compound; symmetry; case; functional; remark; result; experimental value
Ca4SnTe5 (calcium tin telluride); C2/m, monoclinic; -; HSE06 hybrid DFT; -; computed band gap 2.21 eV; -
AgScTe2 (silver scandium telluride); P-421m, tetragonal; -; HSE06 hybrid DFT; -; volume 26.8 Å³ per atom; -
ZrNb2Be2Ge2 (zirconium niobium beryllium germanide); Immm, orthorhombic; -; DFT (PBEsol); -; net magnetic moment 0.00 μB per atom; -
Mg-Au-Zn compound Mg3Au4Zn; P4/mmm, tetragonal; -; r2SCAN meta-GGA; -; volume 17.0 Å³ per atom; -
Tl2GeCl6; Fm-3m, cubic; start: r²SCAN; GW (G0W0 from r2SCAN); -; computed band gap 3.98 eV; -
SiSe2; P-3m1; -; HSE06+D3; -; "highest vibration at Γ, without the longitudinal shift, in HSE06 493 cm⁻¹; share of the strongest infrared line in the strength of all, in HSE06 94 %; strength of the strongest infrared line in HSE06 1556 km/mol per formula unit; strength per volume of all the infrared lines in HSE06 27.36 km/mol per Å³; frequency of the strongest infrared line in HSE06 311 cm⁻¹"; SiSe2 (bulk chain structure of edge-sharing tetrahedra, Ibam): highest zone-centre phonon 515 cm⁻¹ (Raman)
Hf7Ti2O9 (hafnium titanium oxide); P-62m, hexagonal; -; r2SCAN+U; -; "shear modulus 138 GPa; Young's modulus 343 GPa"; -
Cr3MnB8 (chromium manganese boride); Pm, monoclinic; -; r2SCAN meta-GGA; -; "largest atomic moment 1.51 μB; magnetisation 0.00 T; size of the spin polarisation at Fermi level 0.00 %"; -
KMgHF2; Pmma, orthorhombic; -; DD-r2SCANH; -; excess of the least direct gap over the band gap by DD-r2SCANH 0.00 eV; -
ZnAlNOF6; Imma, orthorhombic; -; r2SCAN+rVV10; -; formation energy -2.46 eV per atom; -
Sn3WO6 (tin tungsten oxide); P21/m, monoclinic; gap: HSE06, wavelength: 193, period: 100, width: 30, height: 150; r2SCAN with the gap of HSE06, with independent particles; -; "film's refractive index n at 193 nm 2.34; film's extinction coefficient k at 193 nm 1.18"; -
Li3Nd3Te2O12; Ia-3d, cubic; -; HSE06 hybrid DFT; 4f levels left out; computed least direct gap 5.31 eV; -
InSbSeS2; R-3m, rhombohedral; -; optB86b-vdW; -; formation energy -0.40 eV per atom; -
bixbyite scandia; -; -; r2SCAN meta-GGA; -; "density 3.86 g/cm³; energy above competing phases -895 meV/atom; cohesive energy 7.16 eV/atom"; density 3.864 g/cm³ (powder, given as specific gravity), cohesive energy 7.03 eV per atom (with the zero-point motion left in, extrapolated to 0 K, from enthalpies of formation and atomisation)
CuGaTi2O6 (copper gallium titanium oxide); C2/m, monoclinic; -; DD-r2SCANH with spin-orbit coupling; -; excess of the least direct gap over the band gap by DD-r2SCANH 0.19 eV; -
BeGaAsTe; Pna21, orthorhombic; -; r2SCAN+rVV10; -; "density 5.21 g/cm³; energy above competing phases 48 meV/atom; cohesive energy 3.52 eV/atom"; -
magnesium arsenide (Mg3As2); Ia-3, cubic; temperature: 300; Boltzmann equation in PET-MAD, on a structure that the potential relaxed and DFT didn't; -; "mean lattice thermal conductivity at 300 K by the Boltzmann equation in a learned potential 4.84 W/(m K); lattice thermal conductivity in its best direction at 300 K by the Boltzmann equation in a learned potential 4.84 W/(m K); lattice thermal conductivity in its worst direction at 300 K by the Boltzmann equation in a learned potential 4.84 W/(m K); ratio of the best direction's lattice thermal conductivity to the worst's at 300 K by the Boltzmann equation in a learned potential 1.00; mean lattice thermal conductivity with one isotope of each element at 300 K by the Boltzmann equation in a learned potential 4.86 W/(m K); mean width of the phonons, as a share of their frequency, at 300 K by the Boltzmann equation in a learned potential 1.18 %"; -
Zr2TaNb6Pb; P4/mmm; -; r2SCAN with the coupling to phonons; -; Sommerfeld coefficient γ in r2SCAN 66.92 mJ/(mol K²); -
Lu-Zr-Cd-Tl compound LuZrCdTl5; P4/mmm, tetragonal; -; r2SCAN meta-GGA; -; volume 24.4 Å³ per atom; -
rhodium monoboride (RhB); F-43m, cubic; -; HSE06+D3; -; computed band gap 0.72 eV; -
Mg3CdSb8 (magnesium cadmium antimonide); C222, orthorhombic; temperature: 600, bands: hse06, carriers: holes, doping: 19; AMSET without the carriers' screening of phonons (r2SCAN's bands fitted to HSE06's, with spin-orbit coupling); -; "Seebeck coefficient with 10¹⁹ holes per cm³ at 600 K by AMSET 455 μV/K; peak power factor with holes at 600 K by AMSET 41.1 μW/(cm K²); peak power factor with holes at 600 K by AMSET along the best axis 47.7 μW/(cm K²); ratio of the best axis's peak power factor with holes at 600 K by AMSET to the worst axis's at that doping 1.5; peak figure of merit with holes at 600 K for an assumed lattice 1.37"; -
LaIrTe (lanthanum iridium telluride); F-43m, cubic; -; r2SCAN meta-GGA; -; formation energy -0.96 eV per atom; -
Sn2SbSe; P4/mmm, tetragonal; -; r2SCAN meta-GGA; -; net magnetic moment 0.00 μB per atom; -
Tb2Fe12As7 (terbium iron arsenide); P-6, hexagonal; (10-10) face; r2SCAN meta-GGA; -; surface energy 1.12 J/m²; -
Cs2BiSb (cesium bismuth antimonide); P212121, orthorhombic; temperature: 300; Boltzmann equation in r2SCAN+rVV10; -; "mean lattice thermal conductivity in r2SCAN with dispersion forces at 300 K 0.23 W/(m K); lattice thermal conductivity in its worst direction at 300 K by the Boltzmann equation in r2SCAN 0.18 W/(m K); ratio of the best direction's lattice thermal conductivity to the worst's at 300 K by the Boltzmann equation in r2SCAN 1.71; mean width of the phonons, as a share of their frequency, at 300 K by the Boltzmann equation in r2SCAN 5.00 %; share of the lattice thermal conductivity that is tunnelling between modes at 300 K by the Boltzmann equation in r2SCAN 34.00 %"; -
PtSi2As2; P21/c, monoclinic; -; r2SCAN+rVV10; -; "density 7.30 g/cm³; cohesive energy 4.63 eV/atom; states at Fermi level 0.118 per eV per atom"; -
Y2ZrO5; Cmcm; -; r2SCAN meta-GGA; -; "density 4.63 g/cm³; energy above competing phases 49 meV/atom; cohesive energy 7.30 eV/atom"; -
SbAsSe3; P21/c, monoclinic; -; r2SCAN meta-GGA; -; "density 4.83 g/cm³; energy above competing phases 14 meV/atom; cohesive energy 2.80 eV/atom"; -
Hf2CO2; P-3m1; carriers: both; a thermal average over PBEsol's bands (fitted to HSE06's, with spin-orbit coupling); -; holes' conductivity mass on HSE06's bands 0.671 mₑ; -
Nd-Zn-Pb compound NdZn3Pb; I4mm, tetragonal; -; anisotropic Eliashberg theory in r2SCAN; -; superconducting temperature by anisotropic Eliashberg theory in r2SCAN 0.1 K; -
NiAlO2; P21/m; -; r2SCAN+U; -; volume 9.9 Å³ per atom; -
Ti-Ta compound Ti2Ta3; R-3m, rhombohedral; -; r2SCAN+rVV10, for the best-conducting or the mean polarisation; above a zero of ε1 at 2.18 eV that is too damped to count; energy of the lowest plasmon for the best-conducting or the mean polarisation 14.05 eV; -